Calculated properties

| formula | space group | system | method | calculated Eg [eV] | expt. |
|---|---|---|---|---|---|
| TiNiGe(0 1 0) slab | Pnma, no. 62 | 3.8 Å thin film | LDA | 0.00 | - |
| BaSe2 | C2/c | (010) surface, 7.2 Å film | LDA | 0.73 | - |
| Ba2Pd4BiAs3 | I4mm | - | r2SCAN | 0.00 | - |
| KH2P | P21/m | - | HSE06 | 3.04 | - |
| hafnium (Hf) | Fm-3m, no. 225 | (1 1 0) surface, 14.0 Å thin film | PBEsol | 0.00 | bulk Hf (P63/mmc): band gap 0 eV (a metal, no gap) |
| InGaO3 | R-3, no. 148 | - | HSE06@PBE | 2.97 | InGaO3 (β-Ga2O3 type, C2/m): band gap 3.3 eV (approximate) |
| Ge3CSi4O16 | C2, no. 5 | - | HSE06@PBE | 6.24 | - |
| HfNbC2(11-20) slab | P-6m2, no. 187 | 4.8 Å thin film | PBEsol | 0.00 | - |
| CoNiBr4 | C2/m | sheet, 2 layers | HSEsol | 2.56 | - |
| Zn4Hg5S3Te6 | P1, no. 1 | - | r2SCAN | 0.00 | - |
| δ-NbNi3 | - | - | PBE | 0.00 | - |
| AlBN2 | Pmc21 | - | r2SCAN | 4.75 | - |